Simulation summary

Compound & Space group & System & observed & Method & Remark & Result \\
\hline
VO2 & - & (100) film, about 11 Å thick, with S for the outermost O & - & PBEsol & - & work function 5.81 eV \\
Nb$_{3}$CN$_{2}$ & Immm & - & - & PET-OMat-S (machine-learned potential) & - & energy of formation -0.83 eV per atom \\
Cd$_{4}$SSe$_{2}$Te & Pm & neutral cadmium self-interstitial, biaxially strained by -1% in the (001) plane (ordered-cell indices), supercell of 32 atoms, chemical potentials of the pure elements & - & vdW-DF-C09 & doubtful: it includes the strain energy of another functional's geometry & defect formation energy 1.70 eV \\
RuHfSr2O6 & #87 & - & - & PBEsol & doubtful: it includes the strain energy of another functional's geometry & energy of formation -2.80 eV per atom \\
CsCl-type CsI & Pm-3m & (110) surface, 15.9 Å film & CsI (Pm-3m): electron affinity 0.1 eV & rSCAN & - & electron affinity 1.10 eV \\
orthorhombic CrVO$_{4}$ & - & - & - & PBE & - & energy of formation -2.20 eV per atom \\
rock-salt NaBr & - & (110)-oriented surface, 4.3 Å thick layer & - & PBE & - & ionization potential 6.26 eV \\
Na$_{2}$NiAlF$_{7}$ & Imma & - & saturation moment per atom 0.0136 μB (spontaneous moment, extrapolated to 0 K, magnetisation) & PBEsol & - & net moment 0.18 μB per atom \\
WCr$_{2}$Si$_{6}$ & C222 & - & - & PBE & doubtful: it includes the strain energy of another functional's geometry & energy of formation -0.31 eV per atom \\
Ge2ScGaTe5 & P3m1 & - & - & PBE & doubtful: it includes the strain energy of another functional's geometry & energy of formation -0.40 eV per atom \\
HfSe$_{2}$ & - & neutral vacant hafnium site in a sheet, in-plane strain ε$_{xx}$ = ε$_{yy}$ = +1%, 36 atoms per cell & - & PBE & - & work function 5.97 eV \\
Rh$_{3}$Si$_{2}$ & P-3m1 & neutral interstitial helium atom, -1% biaxial (0001) strain, 30-atom supercell, Si-rich conditions & - & PBEsol & - & defect formation energy 1.97 eV \\
Al$_{4}$PAs$_{2}$Sb & R3m & - & - & SevenNet-0 (machine-learned potential) & - & lowest optical phonon at the zone centre (negative if imaginary) 43.88 cm⁻¹ \\
Li$_{2}$NbOsO$_{6}$ & R-3 & - & - & PBEsol & doubtful & largest spin moment on one atom 1.202 μB \\
wurtzite CdSe & P6$_{3}$mc & (10-10)-oriented surface, 18.7 Å thick layer & bulk CdSe (P63mc): band gap 1.7 eV (300 K) & HSE06@PBE & - & computed smallest direct gap 1.750 eV \\
TaWMo & Fmm2 & (100)-oriented surface, 4.7 Å thick layer & - & PBE & - & work function 3.27 eV \\
GeSiN$_{2}$O & P2$_{1}$ & (100)-oriented surface, 9.7 Å thick layer & - & revPBE & - & computed band gap 2.85 eV \\
ScZnAlO$_{4}$ & R3m & lithium-for-zinc substitution, 1 in every 4, with -3% equibiaxial strain parallel to (0001) in the ordered crystal's frame & - & r2SCAN & - & computed gap between filled and empty levels 0.000 eV \\
Li$_{2}$Cr$_{3}$TeO$_{8}$ & R-3m & - & - & PBEsol & - & lattice constant a 5.872 Å; lattice constant c 15.16 Å \\
InGa$_{2}$As$_{3}$ & R3 & - & - & PBEsol & - & computed gap between filled and empty levels 0.000 eV \\
rutile GeO2 & P42/mnm & - & band gap 4.6 eV (rutile, single crystal, spectroscopic ellipsometry) & PBE & - & computed band gap 1.82 eV \\
WMoSeTe$_{2}$S & P3m1 & - & - & rev-vdW-DF2 & - & volume 22.0 Å³ per atom \\
V$_{3}$As$_{2}$Se$_{3}$ & P-62m & tellurium-for-arsenic substitution, substitution level 1/6 & - & PBEsol & not the ground state & lattice constant a 7.041 Å; lattice constant c 3.272 Å; mean distance from the doped site to its 6 nearest neighbours 2.834 Å; change in volume per atom 3.157 % \\
InSe & Pnnm & (010)-oriented surface, 16.7 Å thick layer & InSe (R3m): work function 4.5 eV ((001) face, XPS secondary-electron cutoff) & LDA & - & work function 4.41 eV \\
TiAs & P6$_{3}$/mmc & (11-20)-oriented surface, 3.6 Å thick layer & - & r²SCAN+rVV10 & doubtful: it includes the strain energy of another functional's geometry & surface energy 1.15 J/m² \\
Fe3CoPdNi & Amm2 & - & - & EAM (force field) & without LO-TO splitting & top optical phonon 269 cm⁻¹ \\
Ca$_{2}$SnP$_{2}$Cl$_{2}$ & Pm & - & - & PET-OMat-S (machine-learned potential) & - & shear modulus (Hill average) 12.98 GPa; Young's modulus (Hill average) 34.25 GPa \\
rock-salt InN & Fm-3m & (110)-oriented surface, 8.3 Å thick layer & - & PET-OMAD-S (machine-learned potential) & - & surface energy 1.67 J/m² \\
CdI2-type VTe$_{2}$ & - & - & - & r²SCAN+rVV10 & - & net moment 0.43 μB per atom \\
Cr & - & (111) slab, t ≈ 11 Å, outermost Cr atoms replaced with Mn & - & r2SCAN & - & work function 4.46 eV \\
NaAg$_{2}$SbS$_{4}$ & I-42m & (100)-oriented surface, 6.1 Å thick layer & - & HSE06@PBE & - & ionization potential 5.96 eV \\
6R-TaS$_{2}$ & - & selenium-for-sulfur substitution (site 4 of 4), substitution level 1/16 & - & r2SCAN & doubtful: it includes the strain energy of another functional's geometry & substitution energy 0.36 eV \\